{"formula": "InSb3Te6", "sg": "R-3m", "xc": "r²SCAN+rVV10", "ρ_calc [g cm⁻³]": 6.38, "energy above the convex hull of competing phases [meV atom⁻¹]": 0, "cohesive energy Ec [eV/atom]": 2.81, "DOS at EF [per eV per atom]": 0.02}
{"formula": "Al24Ga7NiN32(010) slab", "sg": "Cm", "xc": "DFT (r2SCAN)", "surface energy per unit area [J m-2]": 2.44}
{"formula": "V4Ba3O13(100) slab", "sg": "C2/c", "xc": "DFT (r2SCAN)", "adsorption energy of H2O at a cation site [eV]": -0.84, "adsorption energy of NH3 at a cation site [eV]": -0.59, "H2O adsorption energy minus NH3 adsorption energy on a metal/metalloid cation [eV]": -0.25}
{"formula": "ZrCuAgTe3", "sg": "C2/m", "xc": "the study of doping limits (r²SCAN, against HSE06's band edges)", "p-type Fermi-level pinning energy above the valence-band maximum [eV]": -0.04, "E_CBM − E_pin for n-type doping [eV]": 0.15}
{"formula": "Ni2Ta", "sg": "Fd-3m", "case": "without spin polarization", "xc": "DFT (r2SCAN)", "cell volume per atom [Å³ per atom]": 12.6, "expt.": "Ni2Ta (I4/mmm): volume 13.11 Å³/atom (diffraction)"}
{"formula": "Rb3GeTe3(010) slab", "sg": "C2/c", "xc": "the study of adsorption in HSE06 (starting from r²SCAN+rVV10's structures)", "adsorption energy E_ads of CO calculated with the HSE06 hybrid functional [eV]": -0.11}
{"formula": "In3AsTe2", "sg": "Immm", "xc": "DFT (r2SCAN)", "magnetic moment per atom [μB per atom]": 0.00}
{"formula": "RuZr5Sb2", "sg": "I4/mcm", "xc": "DFT (PBEsol)", "magnetic moment per atom [μB per atom]": 0.00}
{"formula": "YSn3", "sg": "Cmcm", "xc": "DFT (r2SCAN)", "bulk elastic modulus [GPa]": 62}
{"formula": "Sn3BaS4", "sg": "Pm", "xc": "DFT (r2SCAN)", "cell volume per atom [Å³ per atom]": 27.1}
{"formula": "Ni2HfB2(114) slab", "sg": "I4/mmm", "case": "without spin polarization", "xc": "DFT (r2SCAN)", "vacuum work function [eV]": 4.14}
{"formula": "Mn2Ta", "sg": "Cm", "case": "without spin polarization", "xc": "DFT (r2SCAN)", "ΔEf [eV/atom]": 0.12, "expt.": "Mn2Ta (P63/mmc): formation enthalpy -43 kJ/mol (give or take 0.026, by direct synthesis calorimetry)"}
{"formula": "MgY2O", "sg": "R-3m", "xc": "DFT (r2SCAN)", "ΔEf [eV/atom]": -1.49}
{"formula": "NaCl-type BaO", "xc": "DFT (r2SCAN)", "ρ_calc [g cm⁻³]": 5.97, "energy above the convex hull of competing phases [meV atom⁻¹]": -514, "cohesive energy Ec [eV/atom]": 5.19, "expt.": "density 6.02 g/cm³ (halite type), cohesive energy 235 kcal/mol, or 5.095 eV per atom (rock salt)"}
{"formula": "RhLuO3", "sg": "Pnma", "xc": "a search for hops corrected in HSE06 (with a learned potential, which alone relaxed some or all structures)", "HSE06 migration barrier of interstitial Cu along the lowest-energy path [eV]": 0.473}
{"formula": "Mn3CoRu2As3", "sg": "Amm2", "xc": "DFT (r2SCAN)", "shear modulus G [GPa]": 66, "Young's modulus of elasticity [GPa]": 173}
{"formula": "Cd2Ge2AsP3", "sg": "C2", "case": "germanium-on-arsenic antisite (Ge(As))", "xc": "the study of a defect (r²SCAN, against HSE06's band edges)", "defect formation energy for a midgap Fermi level, minimized over the allowed atomic chemical potentials [eV]": 0.83, "formation energy of the defect on its preferred site (Fermi level at midgap, most favourable chemical potentials) [eV]": 0.83}
{"formula": "Ta7InO19", "sg": "P-6c2", "case": "tellurium in an interstitial position (Te(i))", "xc": "the study of a defect (r²SCAN, against HSE06's band edges)", "defect formation energy for a midgap Fermi level, minimized over the allowed atomic chemical potentials [eV]": -1.91, "interstitial formation energy at mid-gap (elemental reference) [eV]": -1.91}
{"formula": "Hg3TeS2", "sg": "Cc", "xc": "r²SCAN+rVV10", "ρ_calc [g cm⁻³]": 7.75, "energy above the convex hull of competing phases [meV atom⁻¹]": 43, "cohesive energy Ec [eV/atom]": 1.99, "DOS at EF [per eV per atom]": 0.00}
{"formula": "W12In11CoO48", "sg": "Cmmm", "xc": "r²SCAN+U", "calculated Eg [eV]": 0.00}
{"formula": "LiSi3P3", "sg": "Pmc21", "xc": "DFT (r2SCAN)", "ΔEf [eV/atom]": -0.28}
{"formula": "HfSc17B36", "sg": "R-3m", "xc": "DFT (r2SCAN)", "magnetic moment per atom [μB per atom]": 0.00}
{"formula": "Al4W11(1-12) slab", "sg": "P-1", "xc": "DFT (r2SCAN)", "vacuum work function [eV]": 4.92}
{"formula": "Ru3Er2Ge5", "sg": "Ibam", "xc": "DFT (r2SCAN)", "shear modulus G [GPa]": 76, "Young's modulus of elasticity [GPa]": 196}
{"formula": "Hg2Pd5Mg(101) slab", "sg": "I4/mmm", "xc": "DFT (r2SCAN)", "ΔE_H* (r2SCAN) [eV]": -0.62, "ΔE_O* (r2SCAN) [eV]": 0.80, "r2SCAN adsorption energy of H relative to that of O [eV]": -1.42}
{"formula": "Mo3V", "sg": "Fm-3m", "xc": "DFT (r2SCAN)", "cell volume per atom [Å³ per atom]": 15.0}
{"formula": "AlInZnTe4", "sg": "I-4", "xc": "HSE06+D3", "ΔEf [eV/atom]": -0.48}
{"formula": "Pb6GeO8", "sg": "F-43m", "xc": "DFT (r2SCAN)", "cell volume per atom [Å³ per atom]": 21.1}
{"formula": "GaHf2Sb3", "sg": "P-4m2", "xc": "r²SCAN+rVV10", "γ (most stable face and termination) [J m-2]": 0.98, "WF of the most easily formed facet in its most stable termination [eV]": 4.67}
{"formula": "Zn7WSm16Sb32", "sg": "I-42m", "xc": "r²SCAN+rVV10", "ρ_calc [g cm⁻³]": 7.66, "energy above the convex hull of competing phases [meV atom⁻¹]": 43, "DOS at EF [per eV per atom]": 0.22}
{"formula": "Cr2MnS4", "sg": "C2/m", "xc": "r²SCAN+rVV10", "largest local moment [Bohr magnetons]": 4.20, "magnetization [T]": 0.00, "min(E_non-FM) − EFM [meV per magnetic atom]": -64, "expt.": "Cr2MnS4 (Fd-3m): ordered moment 4.7 μB (powder, for Mn, 4.2 K, neutron diffraction), saturation moment per atom 0.1757 μB (single crystal, 1.8 K, SQUID magnetometry)"}
{"formula": "NiAs-type PtSn", "sg": "P63/mmc", "xc": "RPBE", "remark": "on (10−10)", "Cdl (RPBE) [μF/cm²]": 18.8, "PZC (RPBE) [V]": -0.46}